Computed values

WC predicts that Ta5MoC6 (space group Cmmm) has a cell volume per atom of 11 Å³ per atom.
rigid-ion Morse (force field) gives Si2GeO6 (space group C222) (+0.75% biaxial strain in the (001) plane) a cell volume per atom of 15 Å³ per atom.
EAM (force field) gives tetragonal Ti₂CoCu (space group P4/mmm) (+2% uniaxial strain along [100]) a cell volume per atom of 14 Å³ per atom.
GFN1-xTB (tight binding) gives SnGe (space group P63/mmc) a cell volume per atom of 21 Å³ per atom.
PBEsol+D3 predicts that trigonal CaCd₂As₂ (space group P3̄m1) (-0.5% biaxial strain in the (0001) plane) has a cell volume per atom of 23 Å³ per atom. Experimentally, unstrained CaCd2As2 (P-3m1) has a volume of 23.99 Å³/atom (diffraction).
PET-OMat-S (machine-learned potential) gives monoclinic PtPdGe₂ (space group P2₁/m) (-3% uniaxial strain along [010]) a cell volume per atom of 17 Å³ per atom.
PBE predicts that cubic Fe₅ZnO₈ (space group F4̄3m) has a cell volume per atom of 11 Å³ per atom.
LDA gives trigonal ordered ReSe₁.₅Te₀.₅ (space group P3m1) a cell volume per atom of 20 Å³ per atom.
LDA gives InSbSeTe2 (space group R3m) (+0.75% uniaxial strain along [1-100]) a cell volume per atom of 28 Å³ per atom.
LAK predicts that HfV4N5 (space group I4/m) has a cell volume per atom of 10 Å³ per atom.
PET-OMat-S (machine-learned potential) predicts that trigonal CoCu (space group P3m1) (+0.5% biaxial strain in the (0001) plane) has a cell volume per atom of 11 Å³ per atom.
PBE+D3(BJ) gives γ-In₂S₃ (space group P3̄m1) (-2% biaxial strain in the (0001) plane) a cell volume per atom of 22 Å³ per atom. In the lab, unstrained In2S3 (R-3c) shows a volume of 21.83 Å³/atom (diffraction).
rigid-ion Morse (force field) gives tetragonal ZrSiO₄ (space group I4₁md) a cell volume per atom of 11 Å³ per atom. As measured, ZrSiO4 (I41/amd) has a volume of 10.95 Å³/atom (diffraction).
LDA predicts that orthorhombic W₂MoGeSi₅ (space group Fmm2) has a cell volume per atom of 13 Å³ per atom.
r2SCAN+rVV10 predicts that trigonal PbSi₃C₃Sn (space group P3m1) (-1.6% biaxial strain in the (0001) plane) has a cell volume per atom of 15 Å³ per atom.
MACE-MPA-0 (machine-learned potential) predicts that Ge3C (space group P3m1) has a cell volume per atom of 17 Å³ per atom.